DFT results

Within AM05, B1 C1 Nb1 V1 (space group P3m1) is found to have a mean atomic volume of 10 Å^3/atom.
Ga1 Sb1 was studied in GGA-PBEsol, where its mean atomic volume equals 28 Å^3/atom.
hexagonal CdS was studied in GGA-PBEsol, where its mean atomic volume equals 25 Å^3/atom. In the lab, it shows a volume of 25.12 Å³/atom (diffraction).
Cu3Au-type Pt3In was studied in GGA-PBE, where its mean atomic volume equals 17 Å^3/atom. As measured, it has a volume of 15.86 Å³/atom (diffraction).
Within r²SCAN, Cu1 Ir1 Mo2 (space group P4mm) is found to have a mean atomic volume of 14 Å^3/atom.
Ge1 Si3 (space group Fmm2) was studied in SCAN, where its mean atomic volume equals 22 Å^3/atom.
defect chalcopyrite HgGa2S4 was studied in PET-OMAD-S (machine-learned potential), where its mean atomic volume equals 22 Å^3/atom. As measured, it has a volume of 22.21 Å³/atom (diffraction).
Within r²SCAN, CsCl-type YMg is found to have a mean atomic volume of 28 Å^3/atom. Experiment gives it a volume of 27.65 Å³/atom (diffraction).
Within GGA-PBE, alpha-Ta2C (space group P-3m1) is found to have a mean atomic volume of 14 Å^3/atom. When it is measured, the volume is 13.77 Å³/atom (293 K, diffraction).
strontiofluorite (SrF2) was studied in GGA-PBEsol, where its mean atomic volume equals 16 Å^3/atom. Measurements on SrF2 (Fm-3m) find a volume of 15.54 Å³/atom (diffraction).
Within SCAN, Al2 P1 Sb1 (space group P-4m2) (under 1 GPa) is found to have a mean atomic volume of 24 Å^3/atom.
CsCl-type ScAg (under 10 GPa) was studied in GGA-PBEsol, where its mean atomic volume equals 18 Å^3/atom. Measurements on ScAg (Pm-3m) at ambient pressure find a volume of 19.86 Å³/atom (diffraction).
Within GGA-PBEsol, C15 ZrMo2 (space group Fd-3m) ((001) biaxial strain, ε = -1.2%) is found to have a mean atomic volume of 18 Å^3/atom. Experiment gives unstrained ZrMo2 (Fd-3m) a volume of 18.20 Å³/atom (diffraction).
Within PBE+D3(BJ), B1 CaTe is found to have a mean atomic volume of 31 Å^3/atom. Measurements on it find a volume of 31.93 Å³/atom (diffraction).
Within vdW-DF-cx, gamma-TiAl (under 2 GPa) is found to have a mean atomic volume of 16 Å^3/atom.
Within GGA-PBEsol, C3 Si2 W1 (space group I-4m2) is found to have a mean atomic volume of 11 Å^3/atom.
Li1 N3 (space group R-3m) was studied in r²SCAN, where its mean atomic volume equals 11 Å^3/atom.
Within GGA-PBE, rock-salt PbSe is found to have a mean atomic volume of 30 Å^3/atom. Experimentally, it has a volume of 28.67 Å³/atom (298 K, diffraction).
Pt1 Si1 Ti1 (space group F-43m) was studied in GGA-PBEsol, where its mean atomic volume equals 17 Å^3/atom.
O1 Zn1 (space group F-43m) ((001) biaxial strain, ε = +1.5%) was studied in GGA-PBEsol, where its mean atomic volume equals 12 Å^3/atom. In experiments on unstrained O1 Zn1 (P63mc), the volume is 11.90 Å³/atom (293 K, diffraction).
Pb1 Se3 Ti1 (space group P4mm) was studied in MACE-MPA-0 (machine-learned potential), where its mean atomic volume equals 29 Å^3/atom.
orthorhombic FeTe2 was studied in GGA-PBEsol, where its mean atomic volume equals 21 Å^3/atom. As measured, it has a volume of 21.44 Å³/atom (diffraction).
WC-type MoP (under 6 GPa) was studied in AM05, where its mean atomic volume equals 14 Å^3/atom. As measured, MoP (P-6m2) at ambient pressure has a volume of 14.35 Å³/atom (diffraction).
Within r²SCAN, L11 PtCu (space group R-3m) (under 20 GPa) is found to have a mean atomic volume of 13 Å^3/atom.
Within PET-OMat-S (machine-learned potential), Mg1 Te2 Zn1 (space group P3m1) is found to have a mean atomic volume of 32 Å^3/atom.
alpha-Ta ((001) biaxial strain, ε = +2%) was studied in r²SCAN, where its mean atomic volume equals 18 Å^3/atom. In experiments on unstrained Ta (Im-3m), the volume is 18.06 Å³/atom (diffraction).
Ta2NbCN2 (space group Amm2) was studied in r²SCAN, where its mean atomic volume equals 12 Å^3/atom.
Na1 Se2 Y1 (space group R-3m) was studied in GGA-PBE, where its mean atomic volume equals 26 Å^3/atom.
Within AM05+SOC, Hf1 Pt1 Si1 (space group F-43m) ((001) biaxial strain, ε = +1.2%) is found to have a mean atomic volume of 18 Å^3/atom. Experiment gives unstrained Hf1 Pt1 Si1 (Pnma) a volume of 15.91 Å³/atom (diffraction).
Within PET-OMAD-S (machine-learned potential), B1 LiCl (under 7.5 GPa) is found to have a mean atomic volume of 14 Å^3/atom. In the lab, LiCl (Fm-3m) at ambient pressure shows a volume of 17.00 Å³/atom (diffraction).
Within r²SCAN, Al1 As1 N1 P1 (space group Pmm2) is found to have a mean atomic volume of 16 Å^3/atom.
CaCN2 (space group R-3m) was studied in SevenNet-l3i5 (machine-learned potential), where its mean atomic volume equals 15 Å^3/atom. In experiments on CaCN2 (R-3m), the volume is 14.54 Å³/atom (diffraction).